Simulation summary

1. CdAlSbSe (Pca2_1): r2SCAN+rVV10 formation energy -0.50 eV atom⁻¹
2. Hf3Pd4As4 (Pm): r²SCAN formation energy -0.85 eV atom⁻¹
3. Y2TeS2 (P-3m1), no spin: r2SCAN+rVV10 formation energy -2.16 eV atom⁻¹
4. Bi15PdV16O64 (Imm2): r²SCAN formation energy -2.06 eV atom⁻¹
5. Cu6Zn5Ge (P2/m): r2SCAN+rVV10 formation energy -0.06 eV atom⁻¹
6. IrAl31Sb8As24 (R3m): r2SCAN+rVV10 formation energy -0.44 eV atom⁻¹
7. Ba3Fe2WO9 (P6_3/mmc): r²SCAN formation energy -2.55 eV atom⁻¹
8. CeTmRu (Pnma): r²SCAN formation energy -0.47 eV atom⁻¹
9. Ti2PdCu2 (Immm), no spin: r²SCAN formation energy -0.25 eV atom⁻¹
10. GaIrO4 (P2_1/c): r²SCAN formation energy -1.35 eV atom⁻¹
11. BaY2O4 (Pnma): r2SCAN+rVV10 formation energy -3.65 eV atom⁻¹
12. CaMg7Ga16Si8As32 (I-42m): r2SCANh formation energy -0.44 eV atom⁻¹
13. Ag2MnGeTe4 (I-4): r²SCAN formation energy -0.23 eV atom⁻¹
14. corundum-type In2S3: r²SCAN formation energy -0.75 eV atom⁻¹; vs experiment: In2S3 (I41/amd): formation enthalpy -360 kJ/mol (298 K, thermochemical tables)
15. Cu12Nb4Te15S (R3m): HSEsol formation energy -0.42 eV atom⁻¹
16. MoSe2 (P6_3/mmc): HSE06+D3 formation energy -0.75 eV atom⁻¹; vs experiment: formation enthalpy -234.4 kJ/mol, or -0.8098 eV/atom (298 K, fluorine combustion calorimetry)
17. Ti8Al4CN3 (P-3m1): r²SCAN formation energy -1.16 eV atom⁻¹
18. Ce2Zn (I4/mmm): r²SCAN formation energy -0.13 eV atom⁻¹
19. Pd12Au3Sb (P4/mmm): r²SCAN formation energy -0.15 eV atom⁻¹
20. Ni13Ir3 (Amm2): r²SCAN formation energy 0.02 eV atom⁻¹
21. PdCu3Ga8 (P4/mmm): r²SCAN formation energy -0.17 eV atom⁻¹
22. ZrAl8C7 (R-3m): r²SCAN formation energy -0.32 eV atom⁻¹
23. τ-MnAl: r²SCAN formation energy -0.32 eV atom⁻¹; vs experiment: MnAl (phase not stated): formation enthalpy -43.4 kJ/mol
24. AgCd2InS4 (Pmn2_1): r²SCAN formation energy -0.69 eV atom⁻¹